Calculated properties

The (100) facet of Ni₅Ge (No. 12) (11.0 Å thick film) was studied in HISS, where its calculated band gap equals 0.00 eV.

CuBS2 (I-42d) was studied in HSE, where its calculated band gap equals 2.83 eV. When it is measured, the optical gap is 3.61 eV (at an unstated temperature, by diffuse reflectance, on a powder).

Within r²SCAN, the (10-10) surface of Hf3Ti3Ge2Si (P-62m) (6.0 Å film) is found to have a calculated band gap of 0.00 eV.

Ti3TaNb2Ru6 (P-3m1) was studied in r2SCAN+SOC, where its calculated band gap equals 0.00 eV.

Within HSEsol, the (110) facet of Sc₂Au₃Ag (No. 99) (9.9 Å thick film) is found to have a calculated band gap of 0.00 eV.

Within r²SCAN, the (110) facet of KF (No. 221) (11.2 Å thick film) (remark: doubtful) is found to have a calculated band gap of 5.49 eV. Measurements on bulk KF (Fm-3m) find a band gap of 10.9 eV.

InSb₅Te₉ (No. 8) was studied in rVV10, where its calculated band gap equals 0.00 eV.

Within HSE, the (101) facet of Au₅Zn₄Ge (No. 123) (9.4 Å thick film) is found to have a calculated band gap of 0.00 eV.